TiNb3C2P2 (P3m1)
functional: HSE03+SOC
cell volume per atom: 13.1 A^3/atom

LiSrAs (P6̄m2)
functional: HISS+SOC
cell volume per atom: 24.0 A^3/atom
measured: LiSrAs (Pnma): volume 23.13 Å³/atom (295 K, diffraction)

ZnCd₃RbPAs₂ (Pmm2)
functional: r²SCANh
cell volume per atom: 25.4 A^3/atom

Ge2Si (P-3m1), -0.75% biaxial strain in the (0001) plane
functional: PBEsol
cell volume per atom: 21.5 A^3/atom

SnZnRhRu (F4̄3m)
functional: HSEsol
cell volume per atom: 14.4 A^3/atom

PbMg₂SiSb₄ (I4̄)
functional: r2SCAN
cell volume per atom: 33.2 A^3/atom

AlPt₂Ti (Fm3̄m)
functional: HSE06
cell volume per atom: 15.1 A^3/atom

PdLaP (F4̄3m)
functional: rSCAN
cell volume per atom: 23.0 A^3/atom

PbFe (Cmmm)
functional: SevenNet-l3i5 (machine-learned potential)
cell volume per atom: 20.1 A^3/atom

NiCu4 (I4/m)
functional: r²SCAN+rVV10
cell volume per atom: 11.0 A^3/atom

MgYZn4 (P6/mmm)
functional: PBEsol
cell volume per atom: 17.7 A^3/atom

InIrNbLi (F4̄3m)
functional: LDA
cell volume per atom: 15.2 A^3/atom

B₂NP (Pmn2₁), pressurized to 9 GPa
functional: r2SCAN
cell volume per atom: 8.3 A^3/atom

TiSn2Se6 (C2/m)
functional: LDA
cell volume per atom: 23.3 A^3/atom

4H-Ag, -1.2% uniaxial deformation along [112̄0]
functional: HISS
cell volume per atom: 17.7 A^3/atom
measured: unstrained Ag (P63/mmc): volume 18.04 Å³/atom (diffraction)

Co₄Mn₃Ge₂ (P3̄m1)
functional: HSE06
remark: doubtful
cell volume per atom: 12.8 A^3/atom

Pt₃TeSe₅ (R3)
functional: rev-vdW-DF2
cell volume per atom: 22.2 A^3/atom

AuRbO₂ (Cmcm)
functional: PBEsol
cell volume per atom: 21.5 A^3/atom
measured: volume 20.89 Å³/atom (diffraction)

ordered Mg₀.₅Cd₀.₅O (R3̄m), biaxial ε_∥ = +2%, (0001) plane
functional: LDA
cell volume per atom: 11.1 A^3/atom

CrWTa₄ (P4/mmm)
functional: r²SCAN+rVV10
cell volume per atom: 16.4 A^3/atom

Mo5RuPtAl (Pmm2)
functional: BEEF-vdW
cell volume per atom: 15.4 A^3/atom

HfSe₂ (R3̄m), pressurized to 4 GPa
functional: PET-OMAD-S+D3(BJ) (machine-learned potential)
cell volume per atom: 21.4 A^3/atom

Mg2SeTe (P3m1), at 4.5 GPa
functional: HSE06
cell volume per atom: 27.3 A^3/atom

VTiGe₂Si₂ (F222)
functional: PET-MAD-S 1.6 (machine-learned potential)
cell volume per atom: 14.1 A^3/atom